Computed values

compound  space group  system  functional  remark  result  experimental value
SnGeSi4O12  C2  -  PBE  -  average distance from Sn to its 4 nearest neighbors 1.945 Å; average distance from Ge to its 4 nearest neighbors 1.760 Å  -
MoN2Ta  No. 164  -  PBEsol  -  formation energy per atom -0.9 eV atom⁻¹  -
LuRu2Si2  No. 139  -  PBE  -  lattice parameter a 4.157 Å; cell parameter along the c axis 9.479 Å; volumetric mass density 8.785 g/cc; nearest-neighbor distance averaged over all atoms 2.527 Å; minimum nearest-neighbour distance 2.370 Å  a = 4.131, c = 9.411 Å (diffraction)
MgO8Sn6Zn  No. 1  -  PBEsol  -  formation energy per atom -1.4 eV atom⁻¹  -
CaCN2  R-3m  -  PBE  -  lattice parameter a 3.716 Å; cell parameter along the c axis 14.86 Å  a = 3.68, c = 14.88 Å (F5_1 type)
zinc-blende GeSn  -  neutral interstitial tin, Sn-rich environment, 32 atoms per supercell  PET-MAD-S 1.6 (machine-learned potential)  -  defect formation enthalpy ΔHf 2.8 eV  -
Mg6ZnCdS8  P-1  -  HSE06@PBE  -  calculated band gap Eg 2.7 eV  -
Pd  Fm-3m  (111) surface, 11.2 Å film  r2SCAN  -  density of states within about 0.2 eV of the Fermi energy 2.078 states/eV per atom  -
As2Ga5N2Sb  No. 1  -  PBEsol  -  volumetric mass density 5.933 g/cc; nearest-neighbor distance averaged over all atoms 2.138 Å; lattice parameter a 5.262 Å; unit-cell edge length b 6.362 Å; cell parameter along the c axis 6.498 Å; average distance from As to its 4 nearest neighbors 2.456 Å  -
MgCdHg2Br8  -  sheet  PBE  -  calculated band gap Eg 2.1 eV  -
Mo4SSe7  No. 8  free-standing 2D crystal, 2-layer slab  rev-vdW-DF2  -  electron band mass 2.53 m₀  -
strontium sulfide  -  (001) thin film, approximately 12 Å thick, with Ba on the outermost Sr sites  PBE0@PBE  -  calculated min. direct gap 3.919 eV  -
GeSb2Se2Te2  -  phosphorus substitutional on tellurium (site 1 of 2) in a sheet, on 1 of 8 sublattice sites  rVV10  doubtful  work function φ 5.8 eV  -
HfSSe  No. 11  free-standing 2D crystal, 1 layer thick  r²SCAN+rVV10  -  ionization energy 6.1 eV  -
Li2MgTl  No. 225  (110) surface plane, 9.4-Å-thick slab  PBE  -  density of states within about 0.2 eV of the Fermi energy 0.418 states/eV per atom  -
Cd4Hg2SeSTe4  C2  -  r2SCAN  -  V/N 33 Å³/atom  -
BaCaO6TiZr  No. 216  -  mBJ  -  electron band mass 0.78 m₀  -
As2MoNb  No. 164  neutral arsenic on the niobium site (site 1 of 2), 32-atom simulation cell  PBEsol  -  density of states within about 0.4 eV of the Fermi energy 0.468 states/eV per atom  -
CoNiPd  No. 156  -  PBEsol  -  formation energy per atom 0.1 eV atom⁻¹  -
Br4Cr4OS3  -  free-standing 2D crystal  LDA  -  magnetization M 1.0 μ_B/atom  -
Nb2S2SeTe  P3m1  neutral Se vacancy, 24-atom cell, from the pure elements  PBE  doubtful: it includes the strain energy of another functional's geometry  defect formation enthalpy ΔHf 2.1 eV  -
zirconium dioxide  No. 62  nitrogen substitutional on oxygen (3-fold site), N doping level: 12.5%  PBEsol  -  calculated largest gap near EF 2.830 eV; calculated electronic gap between occupied and empty levels 0.320 eV  undoped ZrO2 (phase not stated): band gap = 5.8 eV (indirect)
O6Sr2TiZr  No. 123  -  SevenNet-0+D3(BJ) (machine-learned potential)  -  mixing energy relative to SrTiO3 and SrZrO3 in the Pm-3m structure 16.97 meV per atom  -
Co8FeS2Se6  No. 139  -  PET-OMat-S (machine-learned potential)  -  K0 108 GPa  -